We ran PBE+D3 on NdAlO3 in R-3c (remark: of the electrons alone, at long wavelengths) and found that its index of refraction is 2.14 and its linear birefringence is 0.0302. We ran r2SCAN+rVV10 on green phase BaDy2CuO5 and found that its atomic volume is 13.4 Å³/atom. In the lab, BaDy2CuO5 (Pnma) shows a volume of 13.81 Å³/atom (diffraction). We ran r2SCANh on α-BeO and found that its ε(0) is 6.9. As measured, it has a static permittivity of 6.5 (wurtzite, 293 K, at 1 MHz). When CoP in Pnma is calculated with r2SCAN, the cell length a is 5.001 Å and the unit-cell edge length c is 5.544 Å. Experimentally, it has a = 5.08, b = 3.28, c = 5.59 Å (powder X-ray diffraction, on the paper's own axes). We ran PBE on alpha-ThC2 in C2/c and found that its enthalpy of formation is -0.25 eV/atom. Experiment gives ThC2 (C2/c) a formation enthalpy of -122.2 kJ/mol (monoclinic, 298 K). When Bi2MnTe4 in R-3m is calculated with PBE+U, Reuss's bound, as under hydrostatic pressure, the compression modulus is 9 GPa. When EuZnGeS4 in Fddd is calculated with RPBE (remark: in its own antiferromagnetic order), the net magnetization is 0.00 μB per atom. When ZrS3 in P21/m is calculated with optB88-vdW, the theoretical bandgap is 1.15 eV. In the lab, ZrS3 (P21/m) shows an optical gap of 2.17 eV (monoclinic, single crystal, optical transmission). When CoTiO3 in R-3 is calculated with PBE0, the theoretical smallest valence-to-conduction band separation at the same k-point is 4.56 eV. We ran r2SCAN+rVV10 on EuB6 in Pm-3m and found that its enthalpy of formation is -0.56 eV/atom. When CuAs2O4 in P42/mbc is calculated with r2SCAN (remark: without LO-TO splitting), the maximum zone-center phonon frequency (no LO-TO splitting) is 784 cm-1. In the lab, CuAs2O4 (P42/mbc) shows a highest zone-centre phonon of 806.4 cm⁻¹ (tetragonal trippkeite (schafarzikite type), 295 K, Raman spectroscopy). When Cs2HgSe2 in Pbam is calculated with HSE06, corrected for spin-orbit coupling, the theoretical bandgap is 2.69 eV. As measured, it has an optical gap of 3.0 eV (at an unstated temperature, by diffuse reflectance, on a powder).